Q: What does r2SCAN meta-GGA give for rhombohedral Pd₄Zr₃ in R3̄?
A: The cell volume per atom is 18 Å³/atom.

Task: estimate the r2SCAN meta-GGA result for Nb6AlSb in Pm-3.
Answer: cell volume per atom 18 Å³/atom

When W2CuTbO8 (P-1) is measured, the volume is 12.75 Å³/atom (diffraction).
Task: estimate the r2SCAN meta-GGA result for triclinic W₂CuTbO₈ in P1̄.
Answer: cell volume per atom 12 Å³/atom

When InBa2SbSe5 (Cmc21) is measured, the volume is 29.56 Å³/atom (153 K, diffraction).
Task: estimate the r²SCAN+rVV10 result for orthorhombic InBa₂SbSe₅ in Cmc2₁.
Answer: cell volume per atom 30 Å³/atom

As measured, Ti3O5 (C2/m) has a volume of 10.93 Å³/atom (diffraction).
Task: estimate the DFT (PBEsol) result for monoclinic trititanium pentoxide (Ti₃O₅) in C2/m.
Answer: cell volume per atom 11 Å³/atom

Q: What does r2SCAN meta-GGA give for tetragonal Ga₅CoSm in P4/mmm?
A: The cell volume per atom is 17 Å³/atom.

Experimentally, CaSn2F6 (P-1) has a volume of 16.73 Å³/atom (diffraction).
Q: What does r²SCAN+rVV10 give for CaSn2F6 in P-1?
A: The cell volume per atom is 16 Å³/atom.

Q: What does r2SCAN meta-GGA give for Fe4CoAl5 in P4/mmm?
A: The cell volume per atom is 12 Å³/atom.

Task: estimate the r2SCAN meta-GGA result for orthorhombic Ta₂ScC₃ in Immm.
Answer: cell volume per atom 11 Å³/atom

Task: estimate the r2SCAN meta-GGA result for hexagonal Rh₁₂Ca₂Si₇ in P6̄.
Answer: cell volume per atom 15 Å³/atom

Q: What does HSE06 hybrid DFT give for Ba17GaCr12S36 in P1?
A: The cell volume per atom is 24 Å³/atom.

Task: estimate the r2SCAN meta-GGA result for tetragonal Co₂TmSi₂ in I4/mmm.
Answer: cell volume per atom 14 Å³/atom

Q: What does r2SCAN meta-GGA give for Ti2MnFe3 in P63/mmc?
A: The cell volume per atom is 14 Å³/atom.

Q: What does r2SCAN meta-GGA give for HfTe in P-6m2?
A: The cell volume per atom is 23 Å³/atom.

Task: estimate the r2SCAN meta-GGA result for monoclinic Zn₃Rb₂O₄ in C2/c.
Answer: cell volume per atom 15 Å³/atom

Q: What does r2SCAN meta-GGA give for GdMg2Sn in I4/mmm?
A: The cell volume per atom is 26 Å³/atom.